Computed values

Compound	Symmetry	Functional	Result	measured
La2TeI4	C2/m, no. 12	r2SCAN+rVV10	magnetic moment 0.00 μB per atom	-
NaMn2CrO6	P6_3/m, no. 176	r2SCAN+rVV10	atomic volume 11.9 Å³/atom	-
CsMnWBr6	Pmma	r2SCAN+U+rVV10	E_form -1.14 eV/atom	-
BaZnGe2S6	P1	r2SCANh	calculated direct gap E_g^dir 3.75 eV; density 3.81 g/cm³; decomposition energy (negative if stable) 10 meV/atom	-
LiLaSiS4	I-4, no. 82	HSE06	calculated direct gap E_g^dir 2.54 eV	LiLaSiS4 (Ama2): band gap = 3.71 eV
LuMoO4(OH)	P2_1/c, no. 14	DD-r2SCANH with spin-orbit coupling	lowest direct band-to-band transition energy minus band gap in DD-r2SCANH 0.06 eV	-
Nd4ZnGa3	Im-3m, no. 229	r2SCAN	incompressibility 62 GPa	-
NaMg2Zn2Sb3	R-3m, no. 166	HSE06	calculated band gap E_g 1.12 eV	-